First-principles data

## Au2InPd7Sn2 (Cm)
DFT (r2SCAN) results
density: 12.32 g cm⁻³
average nearest-neighbor distance ⟨d_NN⟩: 2.758 angstrom
cell parameter a: 6.018 angstrom
b: 9.142 angstrom
cell length c: 7.457 angstrom
lattice parameter β (conventional cell): 101.6 degrees

## Al4Fe (No. 87)
DFT (PBEsol) results
density: 3.939 g cm⁻³
average nearest-neighbor distance ⟨d_NN⟩: 2.625 angstrom
cell parameter a: 6.137 angstrom
cell length c: 3.666 angstrom
mean distance d_avg of the 12 nearest atoms from the Fe site: 2.677 angstrom

## Ru8Ir (No. 139)
DFT (r2SCAN) results
density: 13.49 g cm⁻³
average nearest-neighbor distance ⟨d_NN⟩: 2.672 angstrom
cell parameter a: 8.056 angstrom
cell length c: 3.795 angstrom
mean distance d_avg of the 12 nearest atoms from the Ru site: 2.684 angstrom

## SnMo2C (No. 160)
DFT (r2SCAN) results
density: 9.084 g cm⁻³
average nearest-neighbor distance ⟨d_NN⟩: 2.331 angstrom
cell parameter a: 3.165 angstrom
cell length c: 20.39 angstrom
mean distance d_avg of the 13 nearest atoms from the Sn site: 3.079 angstrom

## BiCuRb5P (No. 160)
hybrid DFT (HSE06) results
density: 3.975 g cm⁻³
average nearest-neighbor distance ⟨d_NN⟩: 3.138 angstrom
cell parameter a: 6.119 angstrom
cell length c: 28.25 angstrom
average P-site bond length (first coordination sphere): 2.193 angstrom

## NbTaC2 (No. 12), R-3m ordering
DFT (r2SCAN) results
density: 11.04 g cm⁻³
average nearest-neighbor distance ⟨d_NN⟩: 2.228 angstrom

## Ga6InSb4As3 (No. 160)
DFT (r2SCAN) results
density: 5.449 g cm⁻³
average nearest-neighbor distance ⟨d_NN⟩: 2.558 angstrom
cell parameter a: 4.242 angstrom
cell length c: 73.03 angstrom
mean distance d_avg of the 4 nearest atoms from the Sb site: 2.649 angstrom

## Pb2BiNaO6 (No. 99)
DFT (PBEsol) results
density: 7.823 g cm⁻³
average nearest-neighbor distance ⟨d_NN⟩: 2.138 angstrom
cell parameter a: 5.523 angstrom
cell length c: 5.166 angstrom
mean distance d_avg of the 6 nearest atoms from the Pb site: 2.298 angstrom

## C18H8N4Se2 (C2/m), at 1 GPa
r2SCAN+D3(BJ) results
density: 2.305 g cm⁻³
average nearest-neighbor distance ⟨d_NN⟩: 1.255 angstrom
average Se-site bond length (first coordination sphere): 1.869 angstrom

## AlCoMn2 (No. 216), +1.5% isotropic strain within the (110) plane
DFT (r2SCAN) results
density: 6.191 g cm⁻³
average nearest-neighbor distance ⟨d_NN⟩: 2.547 angstrom
minimum first-shell coordination distance d_min of Al: 2.542 angstrom
longest Al bond length in the first coordination shell: 2.607 angstrom
strain perpendicular to the (110) plane: -1.048 %

## NbP (Pnma)
DFT (r2SCAN) results
density: 6.780 g cm⁻³
average nearest-neighbor distance ⟨d_NN⟩: 2.454 angstrom
cell parameter a: 5.973 angstrom
b: 4.337 angstrom
cell length c: 4.685 angstrom
mean distance d_avg of the 2 nearest atoms from the P site: 2.495 angstrom
lab value: NbP (tetragonal, I41md): density 6.5 g/cm³ (298 K)

## PbZn2Ba2 (No. 15)
DFT (r2SCAN) results
density: 6.406 g cm⁻³
average nearest-neighbor distance ⟨d_NN⟩: 2.999 angstrom
cell parameter a: 11.00 angstrom
b: 6.524 angstrom
cell length c: 9.158 angstrom
lattice parameter β (conventional cell): 104.8 degrees

## Ca2KCsP2 (No. 99)
hybrid DFT (HSE06) results
density: 2.604 g cm⁻³
average nearest-neighbor distance ⟨d_NN⟩: 3.086 angstrom
cell parameter a: 5.061 angstrom
cell length c: 7.820 angstrom
mean distance d_avg of the 4 nearest atoms from the P site: 2.895 angstrom

## CoUSb2 (No. 129)
DFT (PBEsol) results
remark: not the ground state
density: 11.08 g cm⁻³
average nearest-neighbor distance ⟨d_NN⟩: 2.778 angstrom
cell parameter a: 4.278 angstrom
cell length c: 8.853 angstrom
mean distance d_avg of the 12 nearest atoms from the Co site: 2.843 angstrom

## LiHF2 (R-3m)
DFT (PBEsol) results
density: 2.253 g cm⁻³
average nearest-neighbor distance ⟨d_NN⟩: 1.362 angstrom
cell parameter a: 2.986 angstrom
cell length c: 13.16 angstrom
mean distance d_avg of the 6 nearest atoms from the Li site: 2.018 angstrom
lab value: density 2.22 g/cm³, a = 3.003, c = 13.186 Å (CsCl2I type)

## Ca2TeSeS2 (No. 25)
rev-vdW-DF2 results
density: 3.829 g cm⁻³
average nearest-neighbor distance ⟨d_NN⟩: 2.809 angstrom
cell parameter a: 3.926 angstrom
b: 3.959 angstrom
cell length c: 9.792 angstrom
mean distance d_avg of the 9 nearest atoms from the Ca site: 3.250 angstrom

## Cd3LaZr2 (P4/mmm)
DFT (r2SCAN) results
density: 7.767 g cm⁻³
average nearest-neighbor distance ⟨d_NN⟩: 3.117 angstrom
cell parameter a: 3.238 angstrom
cell length c: 13.43 angstrom
mean distance d_avg of the 12 nearest atoms from the Cd site: 3.216 angstrom

## HfScAs (No. 129)
DFT (r2SCAN) results
density: 8.313 g cm⁻³
average nearest-neighbor distance ⟨d_NN⟩: 2.789 angstrom
cell parameter a: 3.995 angstrom
cell length c: 7.468 angstrom
mean distance d_avg of the 9 nearest atoms from the As site: 2.863 angstrom

## PuAl3 (Pm-3m)
DFT (PBEsol) results
remark: not the ground state
density: 7.197 g cm⁻³
average nearest-neighbor distance ⟨d_NN⟩: 2.982 angstrom
cell parameter a: 4.217 angstrom
mean distance d_avg of the 12 nearest atoms from the Al site: 2.982 angstrom
lab value: density 6.862 g/cm³ (cubic, form stable above 1483 K, X-ray density), a = 4.262 Å (Cu3Au type)

## GeAs4STe6 (P-3m1)
r2SCAN+rVV10 results
density: 6.042 g cm⁻³
average nearest-neighbor distance ⟨d_NN⟩: 2.827 angstrom
cell parameter a: 4.016 angstrom
cell length c: 23.02 angstrom
mean distance d_avg of the 6 nearest atoms from the As site: 2.845 angstrom

## Ni8AuCoV2 (No. 115)
DFT (PBEsol) results
density: 10.04 g cm⁻³
average nearest-neighbor distance ⟨d_NN⟩: 2.381 angstrom
cell parameter a: 4.586 angstrom
cell length c: 6.503 angstrom
mean distance d_avg of the 16 nearest atoms from the Co site: 2.690 angstrom

## AlAuF5 (No. 85)
r2SCAN+D3(BJ) results
density: 5.364 g cm⁻³
average nearest-neighbor distance ⟨d_NN⟩: 1.788 angstrom
cell parameter a: 6.953 angstrom
cell length c: 4.085 angstrom
mean distance d_avg of the 4 nearest atoms from the Al site: 1.687 angstrom

## SnAg3Cu2 (No. 65)
DFT (r2SCAN) results
density: 9.648 g cm⁻³
average nearest-neighbor distance ⟨d_NN⟩: 2.750 angstrom
cell parameter a: 4.169 angstrom
b: 11.17 angstrom
cell length c: 4.210 angstrom
mean distance d_avg of the 12 nearest atoms from the Ag site: 2.856 angstrom

## GaScGd (No. 139)
DFT (PBEsol) results
density: 6.400 g cm⁻³
average nearest-neighbor distance ⟨d_NN⟩: 2.942 angstrom
cell parameter a: 4.282 angstrom
cell length c: 15.39 angstrom
mean distance d_avg of the 9 nearest atoms from the Ga site: 3.011 angstrom

## PbSnZnTe3 (Imm2)
DFT (r2SCAN) results
density: 7.065 g cm⁻³
average nearest-neighbor distance ⟨d_NN⟩: 2.967 angstrom
cell parameter a: 4.324 angstrom
b: 6.347 angstrom
cell length c: 13.26 angstrom
mean distance d_avg of the 6 nearest atoms from the Zn site: 2.987 angstrom

## ZnAg2AsSeS3 (No. 9)
DFT (r2SCAN) results
density: 4.768 g cm⁻³
average nearest-neighbor distance ⟨d_NN⟩: 2.343 angstrom
cell parameter a: 11.09 angstrom
b: 8.481 angstrom
cell length c: 7.865 angstrom
lattice parameter β (conventional cell): 90.19 degrees

## InLuH4F2 (No. 139)
hybrid DFT (HSE06) results
density: 4.086 g cm⁻³
average nearest-neighbor distance ⟨d_NN⟩: 1.944 angstrom
cell parameter a: 5.587 angstrom
cell length c: 8.640 angstrom
mean distance d_avg of the 6 nearest atoms from the In site: 1.982 angstrom

## Ag3NbSe3Te (R3m)
hybrid DFT (HSE06) results
density: 5.141 g cm⁻³
average nearest-neighbor distance ⟨d_NN⟩: 2.547 angstrom
cell parameter a: 9.088 angstrom
cell length c: 10.58 angstrom
mean distance d_avg of the 6 nearest atoms from the Ag site: 2.836 angstrom

## Ag2CdSnSe2Te2 (C2)
DFT (r2SCAN) results
density: 5.790 g cm⁻³
average nearest-neighbor distance ⟨d_NN⟩: 2.658 angstrom
cell parameter a: 14.08 angstrom
b: 6.241 angstrom
cell length c: 6.217 angstrom
lattice parameter β (conventional cell): 115.5 degrees

## 1T-NbTe2 (P-3m1)
r2SCAN+D3(BJ) results
density: 7.187 g cm⁻³
average nearest-neighbor distance ⟨d_NN⟩: 2.795 angstrom
cell parameter a: 3.686 angstrom
cell length c: 6.836 angstrom
shortest interatomic distance involving Nb: 2.795 angstrom
lab value: NbTe2 (P-3m1): a = 3.66 Å (nanostructure); NbTe2 (monoclinic, distorted octahedral, C2/m): density 7.37 g/cm³

## Co5Sc (No. 191)
DFT (PBEsol) results
density: 7.583 g cm⁻³
average nearest-neighbor distance ⟨d_NN⟩: 2.415 angstrom
cell parameter a: 4.684 angstrom
cell length c: 3.914 angstrom
mean distance d_avg of the 18 nearest atoms from the Sc site: 2.936 angstrom

## TaZrN2 (No. 51)
DFT (r2SCAN) results
density: 11.07 g cm⁻³
average nearest-neighbor distance ⟨d_NN⟩: 2.240 angstrom
cell parameter a: 5.539 angstrom
b: 3.059 angstrom
cell length c: 5.312 angstrom
mean distance d_avg of the 6 nearest atoms from the Zr site: 2.246 angstrom